DFT results

With PBE0, we obtain for γ-BrCu a computed direct gap E<sub>g</sub>,dir of 2.415 eV. In the lab, BrCu (F-43m) shows a band gap of 3.0 eV (approximate).
With r2SCAN+D4, we obtain for orthorhombic Ag<sub>2</sub>GaInTe<sub>4</sub> in #40 a computed electronic band gap of 0.00 eV. In the lab, AgGa0.5In0.5Te2 (alloy, I-42d) shows a band gap of 1.16 eV (film, 295 K, optical absorption edge).
Calculations on tetragonal Nb<sub>2</sub>W<sub>3</sub> in #139 with PET-MAD-S 1.6 (machine-learned potential) yield an elastic stiffness c44 of 70.38 GPa, a Poisson's ratio (Voigt–Reuss–Hill average) of 0.309, a longitudinal sound speed in the polycrystalline material of 4.394 km/s, a v<sub>t</sub> (polycrystal) of 2.312 km/s and an elastic-constant Debye temperature T<sub>D</sub> of 300.5 K.
Calculations on trigonal Al<sub>4</sub>C<sub>4</sub>Zr in #164 (under 16 GPa) with r2SCAN yield an atomic volume of 11.0 Å^3/atom.
Calculations on trigonal Cd<sub>3</sub>SSe<sub>5</sub>Sn<sub>2</sub>Zn in #156 with PET-OMAD-S (machine-learned potential) (remark: without LO-TO splitting) yield a highest optical phonon frequency at Γ of 263 cm-1.
Calculations on monoclinic B<sub>2</sub>CoFe in #11 (+4.5% [001] uniaxial strain) with r2SCAN yield a near-Fermi-level density of states (DOS, window half-width ≈ 0.2 eV) of 0.489 states/eV per atom, a spin polarization near the Fermi level of -55.26 % and a largest local spin magnetic moment μ<sub>spin</sub> of 1.696 μB.
Calculations on monoclinic Ge<sub>2</sub>Se<sub>3</sub>Sn in #12 (under 3 GPa) with PBE yield a maximum first-shell Ge–neighbour separation r<sub>max</sub> of 2.859 angstrom and a volume strain ε<sub>V</sub> of -5.071 %.
Calculations on rutile O<sub>2</sub>Ti in #136 ((100)-plane biaxial strain: -0.75%) with HSE06 yield a computed electronic band gap of 3.37 eV. Experiment gives unstrained O2Ti (rutile, P42/mnm) a band gap of 3.0 eV (direct).
Calculations on trigonal GeSi<sub>5</sub> in #156 with PBE yield an elastic-constant Debye temperature T<sub>D</sub> of 556.6 K.
With PW91, we obtain for trigonal Bi<sub>2</sub>Se in #164 ((10-10)-plane biaxial strain: -1.2%) (remark: doubtful) a near-Fermi-level density of states (DOS, window half-width ≈ 0.4 eV) of 0.444 states/eV per atom.
With PBE, we obtain for zinc-blende CdO an incompressibility of 94 GPa. As measured, CdO (monteponite, Fm-3m) has a bulk modulus of 148 GPa (isothermal).
With r2SCAN, we obtain for tetragonal GeHfO<sub>4</sub> in #115 a conduction-band effective mass of 0.29 mₑ.
With r2SCAN, we obtain for trigonal NiPtRu<sub>2</sub> in #156 (remark: doubtful: the k-mesh, or the interpolation on it, may be too coarse) a near-Fermi-level density of states (DOS, window half-width ≈ 0.2 eV) of 1.204 states/eV per atom.
Calculations on orthorhombic Fe<sub>3</sub>Ni<sub>4</sub>Pd<sub>4</sub>Pt in #25 with EAM (force field) yield an atomic volume of 12.7 Å^3/atom.
Calculations on monoclinic CNa<sub>2</sub>O<sub>3</sub> ((001)-plane biaxial strain: +0.75%) with r2SCAN (remark: without LO-TO splitting) yield a highest optical phonon frequency at Γ of 1452 cm-1. Experiment gives CNa2O3 (C2/m) a highest zone-centre phonon of 1425 cm⁻¹ (film, 80 K, infrared absorption).
Calculations on Ni3Sn2Sb2 in C2/m (+1.5% uniaxial strain along [001]) with LDA yield a maximum first-shell Ni–neighbour separation r<sub>max</sub> of 2.822 angstrom and an average transverse strain of -0.497 %.
Calculations on rhombohedral AlInO<sub>3</sub> in #146 with PBE yield an E<sub>f</sub> of -2.16 eV atom⁻¹.
With PBEsol, we obtain for antifluorite K<sub>2</sub>Te an atomic volume of 44.3 Å^3/atom. In the lab, K2Te (Fm-3m) shows a volume of 45.15 Å³/atom (diffraction).
With LDA, we obtain for hexagonal GaS in #194 (atoms initially in the NiAs-type arrangement) a near-Fermi-level density of states (DOS, window half-width ≈ 0.2 eV) of 0.273 states/eV per atom, an average band velocity magnitude at E<sub>F</sub> of 8.541 10⁵ m/s and a total energy with respect to the P63/mmc structure of 201.1 meV atom⁻¹.
With LDA, we obtain for monoclinic PdSe<sub>4</sub>Zr in #10 an atomic volume of 21.3 Å^3/atom.
With PBEsol, we obtain for Cs2PtCl3F3 in Fmm2 an atomic volume of 25.6 Å^3/atom.
Calculations on cubic PdTe<sub>2</sub> in #205 with RPBE (remark: doubtful: it includes the strain energy of another functional's geometry) yield an E<sub>f</sub> of -0.26 eV atom⁻¹. When PdTe2 (P-3m1) is measured, the formation enthalpy is -75.75 kJ/mol (298.15 K, solution calorimetry).
Calculations on GeSi3O8 in Immm (+3% biaxial strain in the (010) plane, other dimensions held) with rigid-ion Morse (force field) yield a lowest q = 0 optical phonon frequency ν<sub>opt</sub> (minus sign if imaginary) of -171.8 cm-1.
With r2SCAN, we obtain for hexagonal Ti in #191 a near-Fermi-level density of states (DOS, window half-width ≈ 0.2 eV) of 0.756 states/eV per atom.